crystal	space group	case	method	remark	result	measured
β-gallium monosulfide	P63/mmc	under biaxial strain of -1% in the (0001) plane	MACE-MPA-0+D3(BJ) (machine-learned potential)	without LO-TO splitting	ω_max(Γ) 364 cm-1	unstrained GaS (β, P63/mmc): highest zone-centre phonon 357.6 cm⁻¹ (298 K, A1g mode, Raman)
Ga2PAs	Pm	-	GFN1-xTB (tight binding)	without LO-TO splitting	ω_max(Γ) 323 cm-1	-
SnSi3	P-4m2	-	SevenNet-0 (machine-learned potential)	-	atomic volume 23 Å³/atom	-
AuIn2Sb2	Aea2	-	MACE-MPA-0 (machine-learned potential)	-	bulk modulus K 47 GPa	-
HfZr3CN3	P3m1	+1.5% shear strain between [1-100] and [0001]	DFT-r2SCAN	-	density of states within about 0.2 eV of the Fermi energy 0.254 states/eV per atom; strain energy E_s 0.977 meV atom⁻¹; shear stress 1.729 GPa	-
PbSe2O5 (lead diselenite)	P21/c	-0.5% [010] uniaxial strain	MACE-MPA-0 (machine-learned potential)	-	atomic volume 18 Å³/atom	unstrained PbSe2O5 (P21/c): volume 15.58 Å³/atom (295 K, diffraction)
CsCl-type ZnAu	-	-	PBE+D3(BJ)	-	bulk modulus K 139 GPa	bulk modulus 122 GPa (neutron scattering in a pressure cell)
Sn2S3Se	P3m1	(0001) plane strained biaxially by +1.5%, remaining dimensions unchanged	PBE+D3(BJ)	-	strain energy E_s 4.688 meV atom⁻¹; mean biaxial stress (tension positive) 2.079 GPa	-
SiH4	Cmcm	-	r²SCAN+rVV10	doubtful: it includes the strain energy of another functional's geometry	ΔE_f 0.5 eV atom⁻¹	-
PbTiO3 (lead titanium oxide)	Pm-3m	pressurized to 5 GPa	DFT-r2SCAN	-	atomic volume 12 Å³/atom	PbTiO3 (P4mm) at ambient pressure: volume 12.62 Å³/atom (298 K, diffraction)
GaInSe3	R32	-	HSE06+D3(BJ)-ATM	-	calculated energy band gap 0.0 eV	-
AlB2 (aluminium diboride)	P6/mmm	(0001) plane strained biaxially by -4.5%, remaining dimensions unchanged	DFT-r2SCAN	-	density of states within about 0.2 eV of the Fermi energy 0.116 states/eV per atom; strain energy E_s 79.95 meV atom⁻¹; mean biaxial stress (tension positive) -36.84 GPa	-